{"compound": "Be1 O6 V2", "space_group": "C2", "method": "r²SCAN", "ε∞ (r2SCAN)": 2.94}
{"compound": "LT-lithium cobaltate", "method": "r²SCAN+rVV10", "maximum zone-center phonon frequency without the nonanalytic correction [cm⁻¹]": 625, "position of the strongest IR band [cm⁻¹]": 553, "relative contribution of the strongest band to the total infrared intensity [%]": 56, "band strength A of the most intense infrared absorption [km/mol per formula unit]": 1301, "total integrated infrared absorption intensity per unit volume [km/mol per Å³]": 73.91, "experimental value": "LiCoO2 (R-3m): highest zone-centre phonon 594 cm⁻¹ (powder, Raman mapping)"}
{"compound": "potassium sulfocyanate (KSCN)", "space_group": "Cm", "method": "r²SCAN", "mean atomic volume [A^3/atom]": 25, "experimental value": "KSCN (Pbcm): volume 20.93 Å³/atom (diffraction)"}
{"compound": "C2 Cl2 Nb4 P1", "space_group": "R3m", "method": "r²SCAN+rVV10", "mean atomic volume [A^3/atom]": 15}
{"compound": "potassium tetraiodopalladate(II) (K2PdI4)", "space_group": "P4/mmm", "method": "r²SCAN", "crystallographic density Dx [g cm⁻³]": 3.85, "ΔE vs. competing phases [meV/atom]": 20, "E_coh per atom [eV/atom]": 2.63}
{"compound": "Hf1 Ir6 Ti1", "space_group": "P4/mmm", "method": "r²SCAN", "enthalpy of formation [eV/atom]": -0.8}
{"compound": "lithium zinc orthosilicate (Li2ZnSiO4)", "space_group": "I-42m", "method": "r²SCAN", "crystallographic density Dx [g cm⁻³]": 3.56, "ΔE vs. competing phases [meV/atom]": 21, "E_coh per atom [eV/atom]": 5.06}
{"compound": "Pb2Th5O12", "space_group": "I4/mmm", "method": "rev-vdW-DF2", "crystallographic density Dx [g cm⁻³]": 9.72, "ΔE vs. competing phases [meV/atom]": 14}
{"compound": "F4 Li1 Mo1", "space_group": "Cmmm", "method": "r²SCAN+U", "mean atomic volume [A^3/atom]": 12}
{"compound": "F2 Fe1 O1 Tl1", "space_group": "P4/mmm", "method": "r²SCAN, averaged at 300 K", "avg. mh* [mₑ]": 1.33}
{"compound": "B1 F6 Lu1", "space_group": "P2_1/m", "method": "r²SCAN", "mean atomic volume [A^3/atom]": 14}
{"compound": "Be3 Pd1 S4", "space_group": "P4_2/mmc", "method": "HSE", "calculated band gap [eV]": 2.8}